{"compound": "CrMoN2", "space_group": "P4/mmm", "system": "at 6 GPa", "method": "HSE03", "remark": "doubtful: the run may have ended in a false, metastable or unconverged electronic or spin state", "magnetic moment [Bohr magnetons per atom]": 0.33}
{"compound": "CdTiSi2O7", "space_group": "#5", "method": "DFT (r2SCAN)", "E_form [eV per atom]": -2.83}
{"compound": "V2Bi5O12", "space_group": "#12", "system": "AFM, alternating (110) planes", "method": "DFT (r2SCAN)", "density [g/cc]": 8.266, "mean nearest-neighbour distance [Å]": 2.072}
{"compound": "V10Ru", "space_group": "C2/m", "method": "DFT (r2SCAN)", "volume per atom [Å³ per atom]": 13.2}
{"compound": "Hf2ZrNi4P4", "space_group": "#121", "method": "DFT (PBEsol)", "DOS within ~0.4 eV of E_F [states/eV per atom]": 0.477}
{"compound": "Ag6Cu", "space_group": "#148", "method": "PET-MAD-S 1.6 (machine-learned potential)", "elastic stiffness constant C44 [GPa]": 26.69, "VRH Poisson's ratio": 0.344, "longitudinal acoustic velocity (polycrystalline average) [km/s]": 3.658, "transverse sound velocity v_t of the polycrystalline aggregate [km/s]": 1.783, "Debye temperature Θ_D from the average sound velocity [K]": 233.7}
{"compound": "YCl3", "space_group": "#59", "method": "hybrid DFT (HSE06)", "remark": "doubtful", "directionally averaged hole effective mass (harmonic mean) [m_e]": 2.719}
{"compound": "MoReS2Te2", "space_group": "#187", "method": "PET-OMat-S (machine-learned potential)", "remark": "doubtful: it includes the strain energy of another functional's geometry", "E_form [eV per atom]": -0.23}
{"compound": "Sr2CaSnO", "space_group": "#123", "system": "lattice parameters set to Sr2PbSnO values", "method": "BLYP", "calculated band gap [eV]": 0.00}
{"compound": "La2AgAuO4", "space_group": "#2", "system": "+2% [010] uniaxial strain", "method": "SCAN", "electron band mass [m_e]": 0.62}
{"compound": "Ru6CoSi7", "space_group": "#123", "method": "DFT (PBEsol)", "E_form [eV per atom]": -0.68}
{"compound": "KNbO3", "space_group": "#221", "system": "+3% [001] uniaxial strain", "method": "DFT (r2SCAN)", "strong-absorption edge at α = 10 × 10⁴ cm⁻¹ [eV]": 2.730, "optical reflectivity at a wavelength of 589 nm [%]": 20.77, "index of refraction at 589 nm": 2.675, "absorption index k at 589 nm": 0.000, "index of refraction at 193 nm": 1.441, "measured": "unstrained KNbO3 (Amm2): refractive index 2.3"}
{"compound": "Ta2W3Ni", "space_group": "#5", "system": "8 GPa", "method": "PET-OMat-S (machine-learned potential)", "volume per atom [Å³ per atom]": 15.7}
{"compound": "TiSn2SSe5", "space_group": "#156", "system": "lattice parameters set to HfSn2SSe5 values", "method": "DFT-LDA", "remark": "doubtful: the gap is so narrow that the bands may be inverted", "directionally averaged hole effective mass (harmonic mean) [m_e]": 0.832}
{"compound": "Ni5Ag4", "space_group": "#139", "system": "lattice parameters set to Pd5Ag4 values", "method": "DFT (PBEsol)", "magnetic moment [Bohr magnetons per atom]": 0.29}
{"compound": "Mg2CdZnTe4", "space_group": "#121", "method": "PBEsol+D3", "directionally averaged hole effective mass (harmonic mean) [m_e]": 0.303, "energy relative to the ordered P-4m2 structure [meV per atom]": -3.204}
{"compound": "Sr4In2Ag6Sn3Ge5", "space_group": "#42", "method": "hybrid DFT (HSE06)", "DOS within ~0.4 eV of E_F [states/eV per atom]": 0.222}
{"compound": "YNi2Zn", "space_group": "#51", "system": "[100], [001] shear strain component = +2.4%", "method": "PET-OMat-S (machine-learned potential)", "energy relative to the unstrained structure [meV per atom]": 0.510, "shear stress τ [GPa]": 0.431}
{"compound": "MnPt2Sb", "space_group": "#139", "method": "DFT (PBEsol)", "E_form [eV per atom]": -0.20}
{"compound": "GeSe2", "space_group": "#122", "system": "(110) biaxial strain, ε = -0.5%", "method": "HISS", "calculated band gap [eV]": 2.99, "measured": "unstrained GeSe2 (amorphous): optical gap 2.1 eV (298 K)"}
{"compound": "CdZr3N", "space_group": "#63", "method": "MACE-MPA-0 (machine-learned potential)", "E_form [eV per atom]": -0.82}
{"compound": "Pt2PbGa2", "space_group": "#194", "method": "vdW-DF3-opt1", "volume per atom [Å³ per atom]": 19.4}
{"compound": "GdCu2", "space_group": "#74", "method": "hybrid DFT (HSE06)", "magnetic moment [Bohr magnetons per atom]": 2.49}
{"compound": "N", "space_group": "#194", "system": "0.5 GPa", "method": "rev-vdW-DF2", "median of the optical transition energies [eV]": 10.87}
{"compound": "ordered Sr0.5Ca0.5F2", "space_group": "#123", "system": "(001) biaxial strain, ε = -2%", "method": "DFT (PBEsol)", "volume per atom [Å³ per atom]": 14.2}
{"compound": "Y4Ir7Si6", "space_group": "#229", "method": "PET-OMAD-S (machine-learned potential)", "volume per atom [Å³ per atom]": 16.2}
{"compound": "C24H16N2", "space_group": "#14", "method": "r2SCAN+rVV10", "calculated band gap [eV]": 1.82}
{"compound": "NbNi2Rh3Al2", "space_group": "#156", "method": "PET-OMat-S (machine-learned potential)", "incompressibility [GPa]": 182}
{"compound": "wurtzite ZnS", "space_group": "P63mc", "system": "+3% biaxial strain in the (11-20) plane, other dimensions held", "method": "DFT (PBEsol)", "remark": "without LO-TO splitting", "highest Γ-point phonon frequency [cm-1]": 307, "measured": "unstrained ZnS (F-43m): highest zone-centre phonon 276.9 cm⁻¹ (inelastic neutron scattering at room temperature)"}
{"compound": "CsHTe", "space_group": "#11", "method": "SCAN", "remark": "doubtful: it includes the strain energy of another functional's geometry", "E_form [eV per atom]": -0.65}
{"compound": "Sr2UMgO6", "space_group": "#225", "method": "CHGNet 0.3.0 (machine-learned potential)", "arithmetic mean of the Voigt and Reuss shear moduli [GPa]": 43.92, "Hill-averaged Young's modulus [GPa]": 117.1, "elastic stiffness constant C11 [GPa]": 185.9, "elastic stiffness constant C12 [GPa]": 82.59, "elastic stiffness constant C44 [GPa]": 39.40, "VRH Poisson's ratio": 0.333}
{"compound": "BaF2", "space_group": "#129", "system": "-0.5% [110] uniaxial strain", "method": "hybrid DFT (HSE06)", "mean transverse strain ε_trans [%]": 0.167}